First-principles data

When the lutetium tungsten arsenide LuWAs₃ (R3̄c) is calculated with PET-OMAD-S (machine-learned potential), the mean atomic volume is 20.5 Å3/atom.
When the tantalum niobium nitride Ta₃Nb₄N₇ (I4/mmm) (ordered, space group I4/mmm, 57% unlike pairs) is calculated with WC, the D(E) averaged from about 0.4 eV below to about 0.4 eV above EF is 0.449 states/eV per atom.
We ran DFT-LDA on delta-MoC and found that its D(E) averaged from about 0.2 eV below to about 0.2 eV above EF is 0.642 states/eV per atom and its mean Fermi speed is 5.808 10⁵ m/s.
We ran DFT (PBE) on NaScSn2O6 (I-42m) and found that its direction-averaged hole mass mh (harmonic mean) is 1.095 m0.
We ran r2SCAN meta-GGA on intermetallic AuZnGa (F4̄3m) and found that its softest optical mode frequency at q = 0 (negative if unstable) is 139.4 cm^-1.
When half-Heusler LiAuSb is calculated with LDA (VWN), the calculated bandgap is 0.00 eV.
When the strontium zirconium titanium oxide Sr₂ZrTiO₆ (I4/m) ([100], [001] shear strain component = +1.8%) is calculated with rigid-ion Morse (force field), the strain energy Es is 1.191 meV atom⁻¹ and the tangential stress is 1.655 GPa.
We ran PBEsol+D3 on the indium aluminum nitride In₃AlN₄ (Pc) and found that its calculated bandgap is 0.52 eV.
When C (Fd3̄m) ((001) biaxial strain, ε = +2.4%) is calculated with DFT (PBEsol), the mean atomic volume is 5.8 Å3/atom. As measured, unstrained C (Fd-3m) has a volume of 5.67 Å³/atom (303 K, diffraction).
We ran PET-MAD-S 1.6 (machine-learned potential) on the mercury magnesium zinc selenide Hg₂MgZn₃Se₆ (Cc) and found that its polycrystalline shear modulus in the Voigt-Reuss-Hill approximation is 20.88 GPa, its polycrystalline Young's modulus (Hill) is 55.35 GPa, its highest zone-center phonon frequency of the computed cell is 299.8 cm^-1 and its total energy with respect to the P1 configuration with 50% unlike-atom pairs is -1.449 meV atom⁻¹.
When GaAl2As3 (P3m1) is calculated with GFN1-xTB (tight binding), the polycrystalline shear modulus in the Voigt-Reuss-Hill approximation is 28.48 GPa and the polycrystalline Young's modulus (Hill) is 74.32 GPa.
When the nickel hafnium oxide NiHfO₃ (R3̄) is calculated with SevenNet-l3i5 (machine-learned potential), the polycrystalline shear modulus in the Voigt-Reuss-Hill approximation is 60.66 GPa, the polycrystalline Young's modulus (Hill) is 162.3 GPa, the C11 is 282.8 GPa, the C12 is 165.7 GPa, the C13 is 107.3 GPa and the C33 is 211.7 GPa.
When the titanium niobium nitride Ti₄NbN₅ (R3̄m) is calculated with LAK, the D(E) averaged from about 0.2 eV below to about 0.2 eV above EF is 0.370 states/eV per atom.
We ran r2SCAN meta-GGA on Ba2FeAlO5 (Imma) and found that its magnetic moment is 0.00 μB per atom.
When cubic HfO2 (Fm-3m) is calculated with RPBE (remark: doubtful: it includes the strain energy of another functional's geometry), the energy relative to the Pca21 phase is 60.93 meV atom⁻¹.
When InPbAsI₂ (P6̄m2) is calculated with rVV10, the crystallographic density Dx is 5.114 g/cm3, the nearest-neighbor distance averaged over all atoms is 3.015 angstrom, the cell parameter a is 4.449 angstrom, the c is 12.32 angstrom and the mean bond length between the In site and its 3 nearest neighbours is 2.569 angstrom.